Computed values

We ran HSE06 on RaCa₂O₃ [P-3m1] and found that its computed band gap is 3.67 eV.
When raspite (lead(II) tungstate) [P2₁/c] is calculated with HSE06, the computed band gap is 4.01 eV. Experimentally, it has an optical gap of 3.75 eV (6 K, exciton band from reflectance with Kramers-Kronig analysis).
When Sr₃Pd₂Cu [Pnma] is calculated with HSE06, the computed band gap is 0.00 eV.
When Gd₈Lu₇IrO₂₄ [P-1] is calculated with HSE06, the computed band gap is 4.07 eV.
We ran DD-RSH-CAM with spin-orbit coupling on chalcopyrite CuAlS2 [I-42d] and found that its computed band gap is 3.94 eV. Experimentally, it has a band gap of 3.49 eV (chalcopyrite, 300 K, direct, electroreflectance).
We ran HSE06 on Hf₃SiO₈ [I-42m] and found that its computed band gap is 6.33 eV.
When Ca₆Co₆IBr₂ [P-6m2] is calculated with r2SCAN, the computed band gap is 0.00 eV.
When ZrMnPd6 [P4/mmm] is calculated with r2SCAN, the computed band gap is 0.00 eV.
We ran G0W0 with spin-orbit coupling on AuGeAs [C2] and found that its computed band gap is 0.49 eV.
When CdBe₂Se₃ [Fdd2] is calculated with HSE06, the computed band gap is 3.34 eV.
We ran r2SCAN+rVV10 on A15 V3Si [Pm-3n] and found that its computed band gap is 0.00 eV. Experimentally, it has a band gap of 0 eV (a metal, no gap).
When Hg₂₇S₂₆Br [F-43m] is calculated with HSE06, the computed band gap is 0.00 eV.